Calculated properties

DFT (PBEsol) run on Mg2 Ni1 O3 (Immm) finished: magnetic moment per atom = 0.0 μ_B/atom
DFT (PBEsol) run on Bi1 O4 Y1 (C2/c) finished: G_H = 58.93 GPa, Young's modulus (Voigt–Reuss–Hill average) = 154.5 GPa, Poisson's ratio ν_H in the Hill approximation = 0.311, aggregate compressional wave velocity V_P = 5.290 km s⁻¹, polycrystalline shear wave velocity = 2.771 km s⁻¹
MACE-MPA-0+D3(BJ) (machine-learned potential) run on Hf2ZrS3Se3 (P3m1) finished: formation energy from the elements = -1.5 eV per atom
DFT (PBEsol) run on Hg2 Mg1 Mn2 Te5 (Imm2) (remark: not the ground state) finished: Debye temperature from elastic wave velocities = 146.8 K
r2SCAN meta-GGA run on CaSc2ZrO6 (R3) (remark: doubtful) finished: orientationally averaged effective hole mass (harmonic average) = 2.370 m0
SCAN run on Al1 La1 S6 Sb2 (R3m) (remark: doubtful: it includes the strain energy of another functional's geometry) finished: formation energy from the elements = -0.9 eV per atom
DFT (PBEsol) run on Se2 Sn1 Ta1 (P-6m2) (remark: without LO-TO splitting) finished: highest-frequency Γ mode without LO–TO splitting = 282 cm-1
N12 run on chalcopyrite magnesium germanium arsenide finished: average volume per atom = 24 Å3/atom
DFT (PBEsol) run on Al2 As5 Ga4 P1 (Cm) (remark: doubtful) finished: mean clamped-ion dielectric constant = 11.31, n_∞ (orientational average) = 3.363
MS-PBEl run on vanadium monoxide (P4/nmm) finished: calculated VBM–CBM gap = 0.0 eV
PET-OMat-S+D3(BJ) (machine-learned potential) run on trigonal selenium, (0001) plane strained biaxially by +4.5% finished: isotropic average of the lattice thermal conductivity tensor at 300 K = 1.575 W/m-K, κ_L (⊥ c, 300 K) = 0.690 W/m-K, lattice thermal conductivity κ_L along c at 300 K = 3.347 W/m-K, Tr(κ_L)/3 at 300 K with zero isotopic mass variance = 1.608 W/m-K; vs measured: unstrained Se (P3121): thermal conductivity 2.04 W/(m K) (300 K); unstrained Se (P3221): thermal conductivity 4.52 W/(m K) (along c, 300 K, recommended value from a compilation of measurements); unstrained Se (gray, P3121): thermal conductivity 1.31 W/(m K) (in the basal plane, 300 K)
vdW-DF2 run on Ag1 Pd3 (Pm-3m) finished: density of states within about 0.2 eV of the Fermi energy = 1.210 states/eV per atom